Hg4O2TeS [No. 8] by DFT-PBEsol => mean atomic volume 21.7 A^3/atom
AuAg [No. 51] by BEEF-vdW => mean atomic volume 18.6 A^3/atom
Zr4S5Se3 [No. 6] by r2SCAN+D3(BJ)-ATM+SOC => mean atomic volume 24.1 A^3/atom
Ba2HgTe2F2 [No. 115] by DFT-PBEsol => mean atomic volume 27.3 A^3/atom
Na2CdGeS4 [I-4] by DFT-HSE06 => mean atomic volume 25.2 A^3/atom
Li2SnGeSe2S2 [No. 42] by DFT-HSE06 => mean atomic volume 22.9 A^3/atom
Al6PSb5 [No. 156] by DFT (LDA) => mean atomic volume 26.9 A^3/atom
Ga2AlAs3 [No. 119] by GFN1-xTB (tight binding) => mean atomic volume 23.2 A^3/atom
InGa3N3As [No. 8], (010)-plane biaxial strain: +2% by DFT-r2SCAN => mean atomic volume 15.1 A^3/atom
GaAlN2 [No. 160], (10-10)-plane biaxial strain: +2% by PET-OMat-S (machine-learned potential) => mean atomic volume 11.5 A^3/atom
Zr3SeS [No. 63] by PET-OMat-S (machine-learned potential) => mean atomic volume 20.7 A^3/atom
FeB2 [No. 62] by PET-OMAD-S (machine-learned potential) => mean atomic volume 7.0 A^3/atom; vs measured: FeB2 (P6/mmm): volume = 8.12 Å³/atom (diffraction)
layered antiperovskite Li7O2Br3 [I4/mmm] by DFT-r2SCAN => mean atomic volume 13.9 A^3/atom; vs measured: volume = 14.66 Å³/atom (diffraction)
MoPt2 [No. 71], -0.5% uniaxial strain parallel to [100] by DFT-r2SCAN => mean atomic volume 15.1 A^3/atom; vs measured: unstrained MoPt2 (Immm): volume = 14.77 Å³/atom (diffraction)
MgHg2Zn2S5 [I-4m2] by PET-MAD-S 1.6 (machine-learned potential) => mean atomic volume 22.7 A^3/atom
In3Al3NP5 [No. 156] by N12 => mean atomic volume 20.6 A^3/atom